DFT results

formula	space group	case	functional	result	observed
trigonal Nb2CO2	#164	-	r²SCAN+rVV10	net magnetic moment 0.00 μB per atom	-
tetragonal Li2OsP2	#127	-	DFT-PBEsol	formation energy -0.57 eV per atom	-
tetragonal Sc2In3	#83	-	DFT (LDA)	formation energy -0.49 eV per atom	-
MgIn2Te3I2	P3m1	-	r²SCAN+rVV10	volume 34.8 Å³ per atom	-
orthorhombic Ac3Si3F2	#63	-	r²SCAN+rVV10	volume 22.9 Å³ per atom	-
tetragonal Ta2O5 (ditantalum pentoxide)	#82	-	DFT-PBEsol	volume 13.7 Å³ per atom	Ta2O5 (Pmmm): volume 12.73 Å³/atom (diffraction)
chalcopyrite zinc germanium diarsenide	-	-	DFT-r2SCAN	electronic permittivity by r2SCAN 13.62	-
LuHBr2	R3m	-	r²SCAN+rVV10	density 6.68 g/cm³; energy above competing phases -33 meV/atom; cohesive energy 4.14 eV/atom	-
orthorhombic BeICl	#24	-	r²SCAN+rVV10	highest vibration at Γ, without the longitudinal shift 568 cm⁻¹; strongest Raman line between 120 and 400 cm⁻¹ 217 cm⁻¹; scattering efficiency of the strongest Raman line between 120 and 400 cm⁻¹ 56.1 10⁻⁹ per cm and steradian; scattering efficiency of all the Raman lines between 120 and 400 cm⁻¹, longitudinal ones aside 81.9 10⁻⁹ per cm and steradian; share of the strongest Raman line between 120 and 400 cm⁻¹ in the spectrum's area 22 %	-
tetragonal Ti2AuIn	#139	treated as non-magnetic	DFT-r2SCAN	formation energy -0.34 eV per atom	-
hexagonal TmIr3B2	#191	-	PBEsol, Reuss's bound at 300 K	Reuss bulk modulus at 300 K by PBEsol 260.1 GPa	-
triclinic Sc(NH2)3	#2	-	DFT-HSE06	calculated least direct gap 4.22 eV	-
tetragonal ordered Na0.5Li2.5Sn	#122	-	DFT-r2SCAN	volume 19.8 Å³ per atom	-
Li3YBr6	C2/m	-	DFT-HSE06	calculated band gap 5.24 eV	-
triclinic Sr2BiTaO6	#2	-	DFT-HSE06	calculated band gap 3.82 eV	-
rhombohedral Ca2MgWO6 (calcium magnesium tungstate)	#146	-	DFT-PBEsol	density 5.48 g/cm³	-